DFT results

## MgNb2O6 (P-421m), Ir substituting for Nb (site 1 of 2), 1 in 8
GGA-PBEsol results
net spin moment of the cell: 2 μB

## zinc-blende CdTe (F-43m)
GGA-PBE results
longitudinal speed of sound in a polycrystal: 3.125 km/s
transverse speed of sound in a polycrystal: 1.576 km/s
elastic Debye temperature: 159.5 K
expt.: longitudinal speed of sound 3.4 km/s (zincblende, 300 K), transverse speed of sound 1.7 km/s (zincblende, 300 K), Debye temperature 162 K

## ordered PtS0.25Se1.75, substitutional antimony impurity at the platinum site (Sb_Pt) (site 1 of 3) in a sheet, 1 in 8
r²SCAN+rVV10 results
largest spin moment on one atom: 0.091 μB

## CdKSb (No. 129)
GGA-PBEsol results
lattice constant a: 4.776 Å
lattice constant c: 8.193 Å
expt.: a = 4.778, c = 8.277 Å (tetragonal, powder XRD)

## Ni3Sn3Bi (Cm), Cu substituting for Ni (next to 1 Bi, 3 Ni and 6 Sn), 16.7% Cu
r²SCAN results
density of states within about 0.4 eV of the Fermi level: 0.406 states/eV per atom

## AlB2P3 (No. 156), neutral aluminum vacancy (V_Al), 24-atom cell, from the pure elements
GGA-PBE results
formation energy: 1.58 eV

## MgZn2O3 (R3), neutral O vacancy (site 1 of 4), 24-atom cell, from the pure elements
GGA-PBE results
remark: doubtful: it includes the strain energy of another functional's geometry
formation energy: 3.32 eV

## θ-Al2O3 (No. 12), (110) face, 8.6 Å film
GGA-PBE results
electron affinity: 3.24 eV
expt.: Al2O3 (phase not stated): electron affinity 1 eV

## AuLuGe (No. 186), (11-20) face, 6.5 Å film
GGA-PBE results
density of states within about 0.2 eV of the Fermi level: 0.560 states/eV per atom

## MgZn3O4 (Cm), (010) surface, 6.6 Å film
SevenNet-0 (machine-learned potential) results
surface energy: 1.00 J/m2

## ordered In0.5Ga0.5Sb (No. 8)
PET-OMat-S (machine-learned potential) results
bulk modulus: 39 GPa

## ordered PbSe0.6Te0.4 (No. 12), (100) face, 12.7 Å film
PET-OMAD-S (machine-learned potential) results
surface energy: 0.40 J/m2